Computed values

Rb2MnO4 in C2/m / r²SCAN+U / E_form -1.66 eV atom⁻¹
rhombohedral Ni5Co7Lu6 in R-3m / r2SCAN / E_form -0.30 eV atom⁻¹
trigonal Ni6H in P-31m / r2SCAN / E_form 0.06 eV atom⁻¹
rhombohedral Al5Cu2Ni in R3m / r2SCAN / E_form -0.36 eV atom⁻¹
rhombohedral CaTl2O2 in R-3m / r2SCAN / E_form -1.71 eV atom⁻¹
LaPtSi in P63/mmc / PBE / E_form -1.12 eV atom⁻¹
NaMnCrF6 in P42nm / PBE / E_form -2.60 eV atom⁻¹
tetragonal TlRbTe2 in I-4 / r2SCAN / E_form -0.65 eV atom⁻¹
triclinic Sc2O(OH)2Br2·H2O in P-1 / r²SCAN+rVV10 / E_form -2.07 eV atom⁻¹
thortveitite-type magnesium pyroarsenate in C2/m / r²SCAN+U / E_form -2.14 eV atom⁻¹
orthorhombic Cs2Se (cesium selenide) in Fdd2 / rev-vdW-DF2 / E_form -1.06 eV atom⁻¹
tetragonal HgNaO in P4/nmm / HSE06 / E_form -0.80 eV atom⁻¹
orthorhombic mercuric oxide / r²SCAN+rVV10 / E_form -0.42 eV atom⁻¹ [expt.: formation enthalpy -90.83 kJ/mol, or -0.4707 eV/atom (yellow, orthorhombic, 298 K)]
Y2WO6 in P2/c / r2SCAN / E_form -3.32 eV atom⁻¹ [expt.: formation enthalpy -2929 kJ/mol]
orthorhombic Pd2Ir3PaTh2 in Cmcm / PBE / E_form -0.91 eV atom⁻¹
NaFeP in P4/nmm / r2SCAN / E_form -0.49 eV atom⁻¹
(NH4)2(Br2)Br2 in I4/mmm / r²SCAN+rVV10 / E_form -0.50 eV atom⁻¹
KBF4 in I41/a / r²SCAN+rVV10 / E_form -3.27 eV atom⁻¹ [expt.: KBF4 (Pnma): formation enthalpy -1887 kJ/mol (single crystal, 298 K, reaction calorimetry)]
tetragonal KGaCl4 (potassium tetrachlorogallate) in I-4 / r²SCAN+rVV10 / E_form -1.77 eV atom⁻¹
orthorhombic Ti2BrCl3 in Ima2 / r²SCAN+U+rVV10 / E_form -1.76 eV atom⁻¹
rhombohedral LuOCl (lutetium oxychloride) in R-3m / r2SCAN / E_form -3.37 eV atom⁻¹ [expt.: formation enthalpy -987.3 kJ/mol (solution calorimetry in 1.000 N HCl)]
orthorhombic NiCr2O4 (nickel chromite) in Imma / r²SCAN+U / E_form -2.03 eV atom⁻¹ [expt.: NiCr2O4 (cubic, Fd-3m): formation enthalpy -1375.7 kJ/mol (298 K)]
hexagonal SnPt2Gd in P63/mmc / r²SCAN+rVV10 / E_form -1.04 eV atom⁻¹
rhombohedral InGdF6 in R-3 / r2SCAN / E_form -3.54 eV atom⁻¹
tetragonal SnIr2CsSb in I4mm / r2SCAN / E_form -0.30 eV atom⁻¹
MnFe2O2F4 in P42/mnm / r²SCAN+U / E_form -2.35 eV atom⁻¹
orthorhombic VKCsF7 in Pmmn / r2SCAN / E_form -3.04 eV atom⁻¹
monoclinic TiCu2BaS4 in P2 / r²SCAN+rVV10 / E_form -1.35 eV atom⁻¹
NaHoO2 in R-3m / optB86b-vdW / E_form -2.99 eV atom⁻¹
tetragonal CuSrGe3 in I4mm / r2SCAN / E_form -0.34 eV atom⁻¹
tetragonal InPt5P in P4/mmm / r2SCAN / E_form -0.51 eV atom⁻¹
orthorhombic magnesium silicon nitride in Pna21 / r2SCAN / E_form -1.37 eV atom⁻¹